hexagonal SrAg5 (#191) by r2SCAN => atomic volume 22 Å³/atom; vs measured: volume 21.47 Å³/atom (diffraction)